First-principles data

Within r2SCAN+rVV10, Li2Cd3SnP4 (I-42m) is found to have a V/N of 21.3 Å^3/atom. Within HSE06, NaBaHfSbO$_6$ (P4/nmm) is found to have a V/N of 13.3 Å^3/atom. Within r2SCAN, RbCa$_3$FeTa$_3$O$_{13}$ (P2$_1$) is found to have a V/N of 13.2 Å^3/atom. Within HSE06, Zn$_6$PtO$_8$ (Fm$\bar{3}$m) is found to have a V/N of 10.5 Å^3/atom. Within r2SCAN+D4, SbTeSe (P-1) is found to have a V/N of 30.9 Å^3/atom. Within r2SCAN+rVV10, zinc-blende CdTe (F$\bar{4}$3m) is found to have a V/N of 34.6 Å^3/atom. In experiments on it, the volume is 34.01 Å³/atom (diffraction). Within r2SCAN, LaCuAl3 (P21/m) is found to have a V/N of 19.7 Å^3/atom. Within r2SCAN+rVV10, HgNb$_2$S$_4$ (R$\bar{3}$m) is found to have a V/N of 20.4 Å^3/atom. Sr2SnO4 (Cmce) was studied in r2SCAN, where its V/N equals 14.9 Å^3/atom. KBaCu$_4$S$_4$ (Cmmm) was studied in r2SCAN, where its V/N equals 19.0 Å^3/atom. Within r2SCAN, Hf5O9S (P21/c) is found to have a V/N of 11.6 Å^3/atom. PdSbAs (P2$_1$3) was studied in r2SCAN, where its V/N equals 20.6 Å^3/atom. KCuTe (P6$_3$/mmc) was studied in r2SCAN, where its V/N equals 28.6 Å^3/atom. Experimentally, it has a volume of 28.57 Å³/atom (diffraction). SrLaAlTiO$_6$ (R3) was studied in HSE06, where its V/N equals 11.3 Å^3/atom. BiSbO4 (P2/c) was studied in r2SCAN, where its V/N equals 13.6 Å^3/atom. In experiments on BiSbO4 (C2/c), the volume is 12.86 Å³/atom (293 K, diffraction). WTeSe (P6$_3$mc) was studied in r2SCAN+rVV10, where its V/N equals 23.0 Å^3/atom.